Computed values

When C14H16Ag2N6O8 (P-1) (at 4 GPa) is calculated with B3LYP, the calculated electronic band gap is 4.14 eV.
When RhPtAl2 (Fm-3m) is calculated with HSE12s, the calculated electronic band gap is 0.00 eV.
We ran MS2 on Sr2AlBiO6 (I4/m) and found that its calculated electronic band gap is 1.31 eV.
When C9H11NO3 (P1) is calculated with HSEsol, the calculated electronic band gap is 4.63 eV.
Experiment gives unstrained In0.5Ga0.5P (phase not stated) a band gap of 1.8 eV. When ordered In0.5Ga0.5P (P3m1) (-1.5% biaxial strain in the (0001) plane) is calculated with r²SCAN, the calculated electronic band gap is 1.14 eV.
In experiments on Ga2Te5 (I4/m), the smallest direct gap is 1.36 eV (film, optical absorption corrected for scattering). When gallium telluride (Ga2Te5) (C2/m) is calculated with HSE, the calculated electronic band gap is 0.00 eV.
When BaLuCuS2Se (Cmcm) (on the lattice of BaLaCuS2Se) is calculated with vdW-DF2, the calculated electronic band gap is 1.26 eV.
When Mn6Ge2P (P-62m) (no spin) is calculated with r²SCAN, the calculated electronic band gap is 0.00 eV.